1. Sr₂CoCuP₂ (strontium cobalt copper phosphide) (P6̄m2), neutral phosphorus antisite on the copper site (P_Cu), 24-atom host supercell: TM (remark: doubtful) total spin magnetic moment of the cell 3.999 μB
2. Ti₂Nb₂CN₃ (P4mm): PBEsol+DMFT largest local d moment surviving at long times in the paramagnet 0.120 μB, largest instantaneous d-shell magnetic moment 1.636 μB, quasiparticle mass enhancement 1.145
3. Nb₂W₂S₅Te₃ (Pm), substitutional tantalum on the niobium site (Ta_Nb) (4-fold site), 1/4 substitution: MACE-MPA-0 (machine-learned potential) (remark: doubtful: it includes the strain energy of another functional's geometry) substitutional energy -0.04 eV
4. ScGaIn2N4 (Pm): GW (G₀W₀@PBEsol) computed Eg 1.97 eV
5. MgTi₂C (magnesium titanium carbide) (R3̄m), (112̄0) slab, 6.1 Å thick film: PBEsol work function Φ 3.35 eV
6. intermetallic Sr₃Cu₄Al₂ (C2/m): r2SCAN closest atom–atom distance 2.469 Å
7. Ti₃PdPt₂Ge₂Si (Amm2): HSE06 (remark: doubtful: it includes the strain energy of another functional's geometry) ΔH_mix relative to Ti₃Pd₃Ge₂Si (P6̄2m) and Ti₃Pt₃Ge₂Si (P6̄2m) -4.698 meV/atom
8. Hf₂CuGe (hafnium copper germanide) (P2₁/m): PBEsol formation energy from the elements -0.51 eV/atom
9. Zn4CuNiSe8 (F-43m): WC (remark: doubtful: it includes the strain energy of another functional's geometry) formation energy from the elements -0.17 eV/atom
10. WMoGe₄ (tungsten molybdenum germanide) (P4/mmm), (110) slab, 11.7 Å thick film: vdW-DF3-opt1 (remark: doubtful: it includes the strain energy of another functional's geometry) surface energy per unit area 1.98 J/m²
11. intermetallic Ta₃V₃Rh₂ (R32), neutral vacant rhodium site (Va_Rh), 32-atom host supercell: HSE06 density of states within about 0.4 eV of the Fermi energy 0.633 states/eV per atom
12. intermetallic ScPd₁₄Zn (P4/mmm), neutral vacant palladium site (Va_Pd) (site 5 of 5), 32-atom host supercell: HSE06 density of states within about 0.4 eV of the Fermi energy 0.673 states/eV per atom
13. intermetallic Co₄PtNiAl₂ (C2/m), substitutional tin on the aluminum site (Sn_Al), 1/8 substitution: HSE06 density of states within about 0.4 eV of the Fermi energy 0.245 states/eV per atom, spin polarisation of the electronic states near the Fermi level 6.98 %, total spin magnetic moment of the cell 31.08 μB, largest atomic spin magnetic moment 2.084 μB
14. Ag: PBEsol average volume per atom 16.6 Å³ per atom [observed: volume 16.87 Å³/atom (diffraction)]
15. Cs₂PdCuCl₆ (cesium palladium copper chloride) (I4/mmm): LDA density of states within about 0.4 eV of the Fermi energy 0.379 states/eV per atom
16. Sc2BiSbO8 (Cmmm), (010) surface, 6.9 Å film: r²SCAN+D3(BJ)-ATM electron affinity (EA) 6.23 eV